Formula  Symmetry  Case  Functional  Result  measured
Nb4CNS2  P-3m1  -  GGA-PBE  lattice constant a 3.321 Å; lattice constant c 11.50 Å; density 6.982 g/cm³; mean distance to the nearest neighbour 2.305 Å; shortest distance between two atoms 2.186 Å  -
MoNbS₂Se₂  P3m1  Sb_Mo, 1 in 4  r²SCAN+D3(BJ)  lattice constant a 3.399 Å; lattice constant c 12.43 Å; mean distance from the doped site to its 6 nearest neighbours 2.631 Å; change in volume per atom 4.290 %  -
wurtzite boron arsenide  -  -  GGA-PBEsol  lattice constant a 3.354 Å; lattice constant c 5.553 Å; density 5.261 g/cm³; mean distance to the nearest neighbour 2.059 Å; mean distance from As to its 4 nearest neighbours 2.064 Å  BAs (F-43m): density 5.22 g/cm³
NaCl-type strontium selenide  -  -  GGA-PBEsol  lattice constant a 6.204 Å; density 4.633 g/cm³; mean distance to the nearest neighbour 3.102 Å; mean distance from Se to its 6 nearest neighbours 3.102 Å  a = 6.23 Å (cF8), density 4.54 g/cm³
GaInP₂  Pmn2₁  Zn_Ga, 1 in 8  r²SCAN  lattice constant a 3.997 Å; lattice constant b 8.043 Å; lattice constant c 5.673 Å; mean distance from the doped site to its 4 nearest neighbours 2.375 Å; change in volume per atom -0.268 %  -
Ni₃La₇  P6₃mc  Pd_Ni, 8.33% Pd  GGA-PBE  lattice constant a 10.12 Å; lattice constant c 6.500 Å; mean distance from the doped site to its 6 nearest neighbours 3.024 Å; change in volume per atom 0.677 %  -
KFeCl3  Pnma  -  GGA-PBEsol  lattice constant a 8.584 Å; lattice constant b 3.661 Å; lattice constant c 14.19 Å; density 2.998 g/cm³; mean distance to the nearest neighbour 2.549 Å; shortest distance between two atoms 2.359 Å  a = 8.715, b = 3.845, c = 14.15 Å (diffraction, on the paper's own axes)
Sn₂TiHfS₈  C2/m  -  GGA-PBE  lattice constant a 12.57 Å; lattice constant b 7.438 Å; lattice constant c 7.164 Å  -
Ge5SiN8  Pm  -  r²SCAN  lattice constant a 7.966 Å; lattice constant b 3.052 Å; lattice constant c 7.981 Å  -
In₄Se₃S  P3m1  under +1% of biaxial strain in the (0001) plane  PBE+D3(BJ)  lattice constant a 4.035 Å; lattice constant c 16.50 Å  -
Al₆TaTi  P4/mmm  Sn_Al (next to 8 Al, 2 Ta and 2 Ti), 1 in 24  r²SCAN  lattice constant a 3.841 Å; lattice constant c 8.580 Å; mean distance from the doped site to its 12 nearest neighbours 2.882 Å; change in volume per atom 1.258 %  -
ZnCdSeTe  R3m  Ag_Zn, 1 in 7  GGA-PBEsol  lattice constant a 4.284 Å; lattice constant c 21.14 Å; mean distance from the doped site to its 4 nearest neighbours 2.667 Å; change in volume per atom 0.528 %  -
Al₂Ga₄InSb₇  P1  Mg_Al (site 2 of 2), 1 in 4  GGA-PBE  lattice constant a 4.421 Å; lattice constant b 7.713 Å; lattice constant c 13.41 Å; mean distance from the doped site to its 4 nearest neighbours 2.795 Å; change in volume per atom 0.796 %  -
Zn₃S₂Se  P3m1  Cl_S (site 2 of 2), 1 in 8  GGA-PBEsol  lattice constant a 3.890 Å; lattice constant c 9.511 Å; mean distance from the doped site to its 4 nearest neighbours 2.536 Å; change in volume per atom 2.834 %  -
mercuric sulfate  -  Al_Hg in a sheet, 1 in 4  GGA-PBE  lattice constant a 5.293 Å; lattice constant b 6.383 Å; height between the outermost atoms 3.994 Å; mean distance from the doped site to its 4 nearest neighbours 1.773 Å; change in area per atom 0.246 %  -
BiAlAg₆  Pmm2  Si_Al, 1 in 4  GGA-PBE  lattice constant a 4.718 Å; lattice constant b 6.478 Å; lattice constant c 5.042 Å; mean distance from the doped site to its 12 nearest neighbours 2.955 Å; change in volume per atom -0.096 %  -